the barium hafnium selenide BaHfSe3 (Cmc2_1, No. 36) was studied in r2SCAN+rVV10, where its mass of selenium liberated in step 1 relative to initial sample mass equals 10.7 %.
In2CrAsTe3 (R3m) was studied in r2SCAN linear response, mean field, where its mean-field Néel temperature T_N from linear-response theory equals 572 K.
Within PBE, CsRbCa2H6 (Fm-3m) is found to have a formation energy per atom of -0.39 eV/atom.
Within PBE, NaGd2BS5 (I4/mcm, No. 140) is found to have a magnetic moment per atom of 0.00 μB/atom.
the copper palladium oxide Cu7Pd2O8 (P2/m, No. 10) was studied in a learned potential, which relaxed it where DFT didn't, where its relaxed volume (MLIP only) equals 12.38 A^3/atom, its ML-potential formation energy at its own relaxed geometry equals -0.576 eV/atom and its energy above hull after MLIP-only relaxation equals 134 meV atom⁻¹.
ferrous titanate (FeTiO3) (P1, No. 1) was studied in r2SCAN+U, where its mean atomic volume equals 10.6 A^3/atom. Measurements on FeTiO3 (R-3) find a volume of 10.53 Å³/atom (diffraction).
Within r2SCAN, Zr2V2MnAl intermetallic (Cmcm, No. 63) is found to have a mean atomic volume of 17.2 A^3/atom.
the copper mercury bromide CuHg2Br5 (Cm, No. 8) was studied in r2SCAN+rVV10, where its mass density equals 6.28 g/cm3, its signed distance to the hull of all other phases (positive above) equals 29 meV atom⁻¹ and its cohesive energy equals 2.10 eV/atom.
Within r2SCAN+rVV10, the cesium silver gold chloride Cs2AgAuCl6 (I4/mcm, No. 140) is found to have a mass density of 4.39 g/cm3, a signed distance to the hull of all other phases (positive above) of 101 meV atom⁻¹ and a cohesive energy of 2.92 eV/atom.
Within r2SCAN+rVV10, BaZnF4 (Cmcm) is found to have a calculated minimum direct energy gap of 5.59 eV.
Within r2SCAN+rVV10, the cesium rubidium bismuth chloride Cs2RbBiCl6 (P2_1/c, No. 14) is found to have a mean atomic volume of 36.1 A^3/atom.
Within r2SCAN+rVV10, the lithium vanadium fluoride Li2V5F12 (R-3, No. 148) is found to have a calculated E_g of 2.63 eV.
aluminum arsenide (AlAs) (start: r²SCAN) was studied in G₀W₀@r2SCAN, where its smallest vertical quasi-particle gap at the G₀W₀ level with an r²SCAN reference equals 3.29 eV and its difference between the direct and fundamental band gaps (G0W0 from r2SCAN) equals 0.78 eV. As measured, it has a smallest direct gap of 3.14 eV (zincblende, 300 K, transmission).
the barium bismuth tantalum oxide Ba2BiTaO6 (R-3, No. 148) was studied in r2SCAN, where its calculated E_g equals 2.91 eV. Measurements on Ba2BiTaO6 (R-3) find a band gap of 3.2 eV (film, 40 nm, optical absorption).
the potassium cobalt oxide KCoO2 (P4/nmm, No. 129) was studied in r2SCAN+U, where its highest magnetic moment on any atom equals 2.68 μ_B, its saturation magnetization equals 0.00 T and its E(lowest non-FM order) − E(FM) equals -125 meV per magnetic atom.
Within r2SCAN+rVV10, the thallium manganese tin telluride Tl2MnSnTe4 (I-42m, No. 121) is found to have a calculated minimum direct energy gap of 0.75 eV.
Within r2SCAN, LiOsO2F2 (P-42_1m, No. 113) is found to have a formation energy per atom of -1.99 eV/atom.
Within r2SCAN+U, the thorium uranium chloride ThUCl8 (I-4, No. 82) (remark: the magnetic order is undecided) is found to have a highest magnetic moment on any atom of 1.90 μ_B, a saturation magnetization of 0.09 T and an E(lowest non-FM order) − E(FM) of 0.0 meV per magnetic atom.
Within r2SCAN, the tungsten nickel silicide WNiSi (Cmcm, No. 63) is found to have a signed distance to the hull of all other phases (positive above) of -77 meV atom⁻¹.
Within PBEsol, the scandium iron silicide Sc3Fe2Si3 (Cmcm, No. 63) is found to have a formation energy per atom of -0.82 eV/atom.
Within r2SCAN, α-manganese molybdate (C2/m, No. 12) is found to have a formation energy per atom of -2.13 eV/atom. When it is measured, the formation enthalpy is -284.8 kcal/mol (298 K, solution calorimetry).
Ge2Sb2Te4Se (P3m1, No. 156) was studied in r2SCAN+D4, where its mean atomic volume equals 28.9 A^3/atom.
Within r2SCAN+rVV10, Ag5PTe4 (Cmc2_1, No. 36) is found to have a mean atomic volume of 26.0 A^3/atom.
Within r2SCAN, the gadolinium platinum boride GdPt5B2 (C2/m, No. 12) is found to have a mean atomic volume of 15.1 A^3/atom.
Within r2SCANh, the cadmium aluminum sulfide CdAl4S7 (C2, No. 5) is found to have a calculated minimum direct energy gap of 4.05 eV, a mass density of 2.78 g/cm3 and a signed distance to the hull of all other phases (positive above) of 15 meV atom⁻¹.
the scandium zirconium telluride ScZrTe2 (P6_3/mmc, No. 194) was studied in r2SCAN, where its bulk modulus K equals 83 GPa.
Within r2SCAN+rVV10, quadruple perovskite Cs4Bi2CdCl12 is found to have a formation energy per atom of -1.82 eV/atom.
ThN2 (C2/c) was studied in r2SCAN, where its mass density equals 10.57 g/cm3, its signed distance to the hull of all other phases (positive above) equals 160 meV atom⁻¹ and its cohesive energy equals 6.45 eV/atom.
Within r2SCAN linear response, the potassium palladium fluoride KPdF3 (Pnma, No. 62) (transition: Néel) is found to have a Weiss constant θ from linear-response J_ij of -905 K, a spin-wave bandwidth (linear response) of 323 meV and a magnon velocity v_m calculated by the linear-response method of 122.6 km s⁻¹.
Within HSE06, BiCd2O2(AsO4) (Cmc2_1, No. 36) is found to have a calculated minimum direct energy gap of 3.74 eV.
NaBa4Sb3O12 (Im-3m, No. 229) was studied in HSE06, where its mean atomic volume equals 14.2 A^3/atom. In experiments on NaBa4Sb3O12 (Im-3m), the volume is 14.18 Å³/atom (298 K, diffraction).
Within r2SCAN, the zirconium titanium germanide ZrTiGe (P4/nmm, No. 129) is found to have a highest magnetic moment on any atom of 0.76 μ_B, a saturation magnetization of 0.19 T, an unsigned degree of spin polarisation at E_F of 12 % and an E(lowest non-FM order) − E(FM) of 1 meV per magnetic atom.